Simulation summary

Within r2SCAN, A-type Y2O3 (under biaxial strain of +1.6% in the (0001) plane) is found to have a frequency of the lowest Γ-point optical mode (negative values denote imaginary frequencies) of 140.6 cm⁻¹, an average electronic part of the relative permittivity of 4.125, a directionally averaged long-wavelength refractive index of 2.031 and a linear birefringence (e-ray index minus o-ray index) of -0.035. In experiments on unstrained Y2O3 (Ia-3), the electronic permittivity is 3.72 (square of refractive index). In experiments on unstrained Y2O3 (bixbyite, Ia-3), the refractive index is 1.91 (at 589 nm). RbKS in F-43m was studied in PET-MAD-S 1.6 (machine-learned potential), where its frequency of the lowest Γ-point optical mode (negative values denote imaginary frequencies) equals 101.8 cm⁻¹. Within SevenNet-0 (machine-learned potential), CdBe7S5Se3 in P3m1 (under biaxial strain of +0.5% in the (0001) plane) is found to have a strain energy of 0.364 meV per atom and a mean in-plane stress (negative in compression) of 0.682 GPa. ScInSb2S6 in R3m was studied in BEEF-vdW (remark: doubtful), where its effective mass of electrons equals 0.87 mₑ. Within PBEsol, Au2AgZn in Cmmm is found to have a frequency of the lowest Γ-point optical mode (negative values denote imaginary frequencies) of 21.68 cm⁻¹, an electron-phonon coupling strength λ of 0.508 and a 300 K electron mean free path of 10.76 nm. ordered Ga0.6Al0.4As0.2Sb0.8 in Imm2 (uniaxial [010] strain of -0.75%) was studied in r2SCAN, where its volume equals 27.7 Å3/atom. MgAgSeSO6 in Cm was studied in SevenNet-l3i5 (machine-learned potential), where its volume equals 15.5 Å3/atom. Within r2SCAN, W5Cu in Cmmm is found to have a unit-cell edge length a of 4.501 Å, a b of 9.148 Å, a lattice constant c of 4.502 Å, a volumetric mass density of 17.60 g cm⁻³, a ⟨d_NN⟩ of 2.696 Å and a mean separation ⟨d⟩ between copper and its 14 closest neighbors of 2.899 Å. 15R-ZnS (uniaxial [1-100] strain of -3%) was studied in PET-OMAD-S (machine-learned potential), where its volume equals 19.0 Å3/atom. When unstrained ZnS (15-layer polytype, R3m) is measured, the volume is 19.85 Å³/atom (diffraction). Within SCAN, ordered MoS0.75Se0.5Te0.75 in P3m1 (remark: doubtful: the gap is so narrow that the bands may be crossed or inverted) is found to have a calculated min. direct gap of 0.544 eV. Within sX-LDA, BaHBrCl in Pm is found to have a calculated E_g of 5.73 eV. Within r2SCAN, MgBe2Se3 in Cc is found to have a mean separation ⟨d⟩ between selenium and its 2 closest neighbors of 2.255 Å. Within PET-MAD-S 1.6 (machine-learned potential), SrPb2Se3 in P-3m1 is found to have a G_VRH of 26.42 GPa, a VRH Young's modulus of 66.89 GPa, a second-order elastic constant C11 of 80.79 GPa, a second-order elastic constant C12 of 26.25 GPa, a second-order elastic constant C13 of 36.23 GPa and a second-order elastic constant C33 of 69.41 GPa. Within LC-ωPBE, ordered HgS0.375Se0.125Te0.5 in P3m1 is found to have a calculated E_g of 3.90 eV. CrRu2In in R-3m was studied in PBEsol (remark: not the ground state), where its bulk modulus B_0 equals 225 GPa. L12 FePt3 in Pm-3m (under biaxial strain of +0.8% in the (001) plane) was studied in HSE06 (remark: not the ground state), where its magnetization M equals 1.33 μ_B/atom. As measured, unstrained FePt3 (disordered, Fm-3m) has a saturation moment per atom of 1 μB (disordered by plastic deformation, 24.9 at.% Fe). ordered Ba0.25Ca0.75PAs in Cm was studied in r2SCAN, where its formation energy per atom equals -0.82 eV atom⁻¹. Within HISS, SnSi2O6 in Ima2 is found to have a calculated min. direct gap of 6.532 eV. Ge3Te in P4/mmm was studied in PBEsol, where its calculated E_g equals 0.00 eV. Within HSE06, V2MoPd in P4/mmm is found to have a bulk modulus B_0 of 223 GPa. Within PBEsol, Ni2AgAl3 in P4/mmm is found to have a volume of 13.1 Å3/atom. Within r²SCAN+D4, SrO2 in Cmcm (-3% uniaxial strain along [100]) is found to have a total (electronic + ionic) dielectric constant of 6.5. TeSe2 in R-3m (uniaxial [1-100] strain of +1.5%) was studied in r²SCANh (remark: doubtful), where its calculated E_g equals 0.43 eV. Within HISS, Co3AlNi2 in P3m1 is found to have a volume of 12.3 Å3/atom. Within r2SCAN, La4ZrPb3O4 in I4mm is found to have a volume of 24.5 Å3/atom. ordered BaZr0.5Ti0.5N2 in P4mm (under biaxial strain of +1.2% in the (001) plane) was studied in PBEsol+DMFT, where its calculated E_g equals 1.58 eV. Within LDA, Ca2MgNSb in P4/mmm (remark: without LO-TO splitting) is found to have a maximum zone-center phonon frequency (no LO-TO splitting) of 473 cm⁻¹. Zn3SSe2 in Imm2 was studied in r²SCANh, where its calculated min. direct gap equals 2.697 eV. Ti8Pd in I4/mmm was studied in HSE06, where its calculated E_g equals 0.00 eV. ordered AgAuSe0.5S0.5 in Pm was studied in PET-OMat-S+D3(BJ) (machine-learned potential) (remark: doubtful: it relaxed to a cell whose proportions differ from the given one's by over 8%), where its volume equals 22.6 Å3/atom. LiHTe in P21/m was studied in vdW-DF3-opt2 (remark: without LO-TO splitting), where its maximum zone-center phonon frequency (no LO-TO splitting) equals 1962 cm⁻¹. Within SOGGA, Ni8Sn in I4/mmm is found to have a formation energy per atom of -0.08 eV atom⁻¹.